First-principles data

HSE06@PBE gives In2GaAl3P6 [Cm] (+1% uniaxial strain along [010]) a computed bandgap of 2.2 eV.
HSE06 gives Sn2ZrTiO6 [P4mm] a computed bandgap of 2.0 eV.
LDA gives manganese diboride [P6/mmm] ((0001) biaxial strain, ε = -1.6%) an electronic DOS in a window of about ±0.4 eV centered on the Fermi energy of 0.340 states/eV per atom and a highest spin magnetic moment among all atomic sites of 1.930 μB. As measured, unstrained MnB2 (P6/mmm) has an ordered moment of 2.6 μB (for Mn, 77 K).
PBEsol gives niobium(IV) carbide [F-43m] an incompressibility of 218 GPa. Experimentally, NbC (NaCl type, Fm-3m) has a bulk modulus of 311 GPa.
HSE06@PBE predicts that Zr2GeSiO8 [C2] has a computed bandgap of 6.4 eV.
r2SCAN+D3(BJ) gives Mo3S8W [Imm2] ((010) biaxial strain, ε = -2%) a volume of 17 Å^3/atom.
HSE06@PBE gives Ge3Hf3N8 [Pm] a computed direct gap Eg,dir of 2.628 eV.
PBE gives C2N4Ta5W [Cm] an electronic DOS in a window of about ±0.4 eV centered on the Fermi energy of 0.148 states/eV per atom.
SevenNet-0 (machine-learned potential) predicts that Sb2POBr [P4/nmm] (remark: without LO-TO splitting) has an ω_max(Γ) of 447 cm^-1.
r2SCAN gives HfSi6Ti5 [Pmmm] (at a pressure of 20 GPa) an electronic DOS in a window of about ±0.4 eV centered on the Fermi energy of 0.464 states/eV per atom.
PBE gives vacancy-ordered double perovskite caesium hafnium iodide a one-third of the trace of the high-frequency dielectric tensor of 3.808, a long-wavelength index of refraction (isotropic average) of 1.951 and an optical anisotropy Δn (ne − no) of 0.000.
PBE gives AlSn3 [P4/mmm] (remark: doubtful) a Fermi-surface average of vF of 10.57 10⁵ m/s.
HSE06 gives zincblende scandium mononitride a computed bandgap of 3.6 eV. In experiments on ScN (Fm-3m), the band gap is 0.9 eV.
PBE predicts that Ti3Mn12Sn [Cm] has a volume of 13 Å^3/atom.
PBE+D3(BJ) gives S3Sb4Se3 [Pm] (+1% strain along the [010] axis, no transverse cell relaxation) a CBM effective mass of 0.46 mₑ.
mBJ gives Cd2SSe3Sn2 [R3m] a CBM effective mass of 0.22 mₑ.
PBE gives SnSSe [R3m] (+1.6% uniaxial strain along [1-100]) a volume of 27 Å^3/atom.
GW (G0W0@PBE) predicts that MgO2Zn [P-4m2] has a computed direct gap Eg,dir of 3.588 eV. Experiment gives MgO2Zn (alloy, P63mc) a band gap of 4.5 eV (film).
PBEsol gives CdMgO6Sn2 [R3] a CBM effective mass of 0.22 mₑ.
PBE gives germanium(IV) nitride [I-43d] a computed bandgap of 1.9 eV.
PBEsol gives Na2Se5Si2 [Cmcm] a computed direct gap Eg,dir of 2.487 eV.
PBEsol predicts that LuGaO3 [P3m1] (-1.2% biaxial strain in the (0001) plane) has a low-frequency dielectric constant of 12.
PBEsol predicts that Mg2SSe [R-3m] ((11-20) biaxial strain, ε = +1.2%) has a volume of 19 Å^3/atom.
PET-MAD-S 1.6 (machine-learned potential) predicts that Ag7In3 [P3m1] (uniaxial [0001] strain of +1.6%) has an E(ε) − E(0) of 0.658 meV atom⁻¹ and a tension-positive uniaxial stress of 0.680 GPa.
r2SCAN gives yttrium niobate [Cmmm] a volume of 13 Å^3/atom. In the lab, YNbO4 (C2/c) shows a volume of 12.22 Å³/atom (diffraction).
PET-OMAD-S+D3(BJ) (machine-learned potential) predicts that N2Sr2Zn [I4/mmm] ((100) biaxial strain, ε = -1%) has an E(ε) − E(0) of 1.838 meV atom⁻¹ and a ⟨σ∥⟩ (tension positive) of -1.734 GPa.
PET-MAD-S 1.6 (machine-learned potential) gives AuBa2Br8Ga [P4mm] (remark: doubtful: it includes the strain energy of another functional's geometry) a heat of formation of -1.5 eV per atom.
MACE-MPA-0 (machine-learned potential) gives Lu2NbO8Ta [P2] a volume of 12 Å^3/atom.
PBE gives CaFe2S4 [I41/amd] (at 9 GPa) a highest spin magnetic moment among all atomic sites of 0.956 μB.
PBE gives HfO4Sn [Cmmm] (uniaxial [001] strain of -0.5%) a volume of 13 Å^3/atom.
optB88-vdW predicts that GeO8Si2Sn [Cmmm] (+1.6% biaxial (001) strain at constant perpendicular cell length) has a mh* (harmonic average over directions) of 1.490 mₑ.
MACE-MPA-0 (machine-learned potential) predicts that HfO6Sr2Ti [Pmm2] (remark: without LO-TO splitting) has an ω_max(Γ) of 776 cm^-1.